Computed values

GGA-PBEsol gives Mg<sub>6</sub>TeSe<sub>5</sub> (space group C2/m, #12) a mean atomic volume of 21 Å³/atom.
r²SCAN predicts that FePt<sub>2</sub>Ni (space group P4/mmm, #123) (+4.5% shear deformation between [110] and [001]) has a calculated E<sub>gap</sub> of 0.0 eV.
rSCAN predicts that GaBN<sub>2</sub> (space group Aem2, #39) (remark: doubtful) has a hole effective mass m<sub>h</sub>* harmonically averaged over directions of 1.192 m_e.
r²SCAN gives Pb<sub>4</sub>S<sub>2</sub>SeTe (space group R3m, #160) a mean atomic volume of 29 Å³/atom.
DD-r2SCANH gives the calcium niobium iridium oxide Ca2NbIrO6 (space group Fm-3m, no. 225) a calculated lowest direct bandgap of 3.149 eV.
r²SCAN gives SrPb<sub>3</sub>Po<sub>4</sub> (space group Pm-3m, #221) a compression modulus of 37 GPa.
GGA-PBEsol gives SiO<sub>2</sub> (silica) (space group P6<sub>2</sub>22, #180) (-1.6% [0001] uniaxial strain) a mean atomic volume of 14 Å³/atom. In the lab, unstrained SiO2 (P6222) shows a volume of 13.23 Å³/atom (diffraction).
TM gives Ba<sub>2</sub>Sr<sub>2</sub>Se<sub>3</sub>Te (space group I4/mmm, #139) (at p = 4 GPa) an electron band mass of 0.36 m_e.
r²SCAN gives orthorhombic silver indium sulfide a median optical transition energy of 5.630 eV.
GGA-PBEsol predicts that WAlO<sub>4</sub> (space group Cmmm, #65) ((001)-plane biaxial strain: +1.5%) has a mean atomic volume of 10 Å³/atom. Experimentally, unstrained WAlO4 (C2/m) has a volume of 9.78 Å³/atom (diffraction).
r2SCAN+rVV10 predicts that Cr2FePt9 (space group P4/mmm) (remark: doubtful: it includes the strain energy of another functional's geometry) has an E<sub>form</sub> of -0.3 eV/atom.
DFT-LDA predicts that Te (tellurium) (space group Pm-3m, #221) has a mean atomic volume of 31 Å³/atom. In the lab, Te (P3221) shows a volume of 33.77 Å³/atom (diffraction).
PBEsol+SOC gives VBr<sub>3</sub> (vanadium(III) bromide) (space group C2/m, #12) (collinear AFM, moments changing sign from one (100) plane to the next) an average DOS within approximately ±0.4 eV of the Fermi level of 0.941 states/eV per atom, a maximum atom-resolved spin moment of 1.863 Bohr magnetons and a maximum absolute m<sub>orb</sub> over all atomic sites of 0.100 Bohr magnetons.
PET-OMat-S (machine-learned potential) predicts that LaRuOsSi2 (space group I-4m2) has an E<sub>form</sub> of -0.8 eV/atom.
WC predicts that BaSn<sub>3</sub>O<sub>4</sub> (space group P-62c, #190) has an E<sub>form</sub> of -1.8 eV/atom.
BLYP predicts that Ni<sub>7</sub>Ga (space group I4/mmm, #139) has an average DOS within approximately ±0.2 eV of the Fermi level of 1.274 states/eV per atom, a degree of spin polarisation around E<sub>F</sub> of -68.47 % and a maximum atom-resolved spin moment of 0.457 Bohr magnetons.